DFT results

| formula | space group | system | functional | remark | result | expt. |
|---|---|---|---|---|---|---|
| 3R-tungsten(IV) sulfide | - | nanosheet, 1 layer | PBE | - | theoretical electronic band gap 1.93 eV | WS2 (R3m): optical gap = 1.95 eV (film, 1 layer, 295 K, micro-photoluminescence peak) |
| Al₆MoTi | C2/m | Sn_Al (next to 8 Al, 3 Mo and 1 Ti), 1 in 18 | MS2 | - | N(E) within ~0.4 eV of E_F 0.311 states/eV per atom | - |
| RhAl3 | Pm-3m | neutral Rh vacancy, 32-atom cell, Rh-rich | PBE | doubtful: it includes the strain energy of another functional's geometry | E_f 2.26 eV | - |
| AlGa₂InO₆ | Cm | neutral Va_Ga (site 1 of 2), 30-atom cell, from the pure elements | MACE-MPA-0 (machine-learned potential) | - | E_f 9.32 eV | - |
| CoTiZrSi₂ | I-4m2 | (100) face, 7.6 Å film | PET-OMat-S (machine-learned potential) | - | surface energy 1.86 J/m² | - |
| SnGa₂CdO₆ | P-3m1 | neutral Va_O (next to 3 Sn), 30-atom cell | PBE | - | theoretical max. energy gap near E_F 0.399 eV; theoretical energy of the lowest unoccupied state relative to the highest occupied state 0.399 eV | - |
| stannite-type copper zinc tin selenide | - | Ge_Sn, 1 in 4 | PBE | - | energy of substitution 0.30 eV | - |
| CuAl2-type FeZr₂ | - | (101) face, 10.4 Å film | r2SCAN | - | work function φ 3.78 eV | - |